PET-OMAD-S (machine-learned potential) gives MgZn5 (space group R32) a mean atomic volume of 14.9 Å³ per atom.
DFT-HSE06 predicts that AlGeO₃ (space group No. 162) (at 5 GPa) has a theoretical band gap E_g of 5.44 eV.
DFT-r2SCAN predicts that In₂Au₄PBi (space group No. 139) has a formation energy per atom of 0.01 eV/atom.
DFT (LDA) gives LuCdNO (space group No. 51) a theoretical smallest direct gap of 0.611 eV.
Experiment gives unstrained MoAs2 (C2) a volume of 16.77 Å³/atom (diffraction). DFT-HSE06 gives MoAs2 (space group C2/m) (+1.6% biaxial strain in the (001) plane) a mean atomic volume of 16.9 Å³ per atom.
TM gives In4PAsSb2 (space group Amm2) a mean atomic volume of 30.4 Å³ per atom.
DD-r2SCANH gives ScOBr (space group No. 74) a theoretical band gap E_g of 6.04 eV.
DFT-r2SCAN gives NiNbSi (space group No. 139) an out-of-plane (c-axis) ρλ product of 10.41 10⁻¹⁶ Ω m².
SevenNet-0 (machine-learned potential) gives BaCoNiAs2 (space group I-4m2) a formation energy per atom of -0.66 eV/atom.
DFT-r2SCAN predicts that GaMo₂C (space group No. 160) has a formation energy per atom of -0.15 eV/atom.
DFT-r2SCAN predicts that GaMgNO (space group No. 29) has a formation energy per atom of -1.68 eV/atom.
PBEsol+DMFT gives VTaN₂ (space group No. 36) a highest long-lived on-site d-electron moment in the paramagnetic (PM) phase of 0.000 μ_B, a max. d-shell μ_inst of 1.655 μ_B and a quasiparticle mass renormalisation of 1.181.
MGGAC gives MgPbSrO₂ICl (space group No. 8) a directionally averaged hole effective mass (harmonic mean) of 1.109 mₑ.
OFR2 predicts that Ti₂Se₃ (space group No. 167) (+0.5% biaxial strain in the (0001) plane) has a theoretical band gap E_g of 0.00 eV.
DFT-PBEsol gives Ag₃Co₄Ti (space group No. 139) (remark: doubtful) a compression modulus of 165 GPa.
DFT-HSE06 predicts that PdFeRe (space group No. 156) (remark: not the ground state; doubtful) has a lowest optical phonon frequency at Γ (imaginary shown as negative) of 76.08 cm⁻¹.
DFT-PBEsol gives SrIrRh (space group Imma) a lowest optical phonon frequency at Γ (imaginary shown as negative) of 50.66 cm⁻¹.
MS1 predicts that Na4Au2PSb (space group Amm2) has a directionally averaged hole effective mass (harmonic mean) of 0.216 mₑ.
PET-OMAD-S (machine-learned potential) gives TaTiGe (space group No. 129) a mean atomic volume of 16.7 Å³ per atom.
DFT-HSE06 predicts that SnPb₃MgSe₅ (space group No. 160) has a CBM effective mass of 0.23 mₑ.
DFT-r2SCAN gives Cu₃Pt₂ (space group No. 166) a formation energy per atom of -0.14 eV/atom.
DFT-PBEsol gives ordered Sc₀.₅In₀.₅N (space group No. 65) a compression modulus of 194 GPa.
DFT-PBEsol gives ordered KI₁.₅Br₀.₅ (space group No. 12) a static dielectric constant ε_0 of 7.0.
DFT-PBEsol gives Al₃Ni₂Ta (space group No. 123) a ρλ figure of merit for basal-plane transport of 13.05 10⁻¹⁶ Ω m², an out-of-plane (c-axis) ρλ product of 12.11 10⁻¹⁶ Ω m², a Poisson's ratio (Hill) of 0.282, an aggregate compressional wave velocity V_P of 6.027 km/s, a transverse sound velocity v_t of the polycrystalline aggregate of 3.323 km/s and a Θ_D (elastic) of 466.4 K.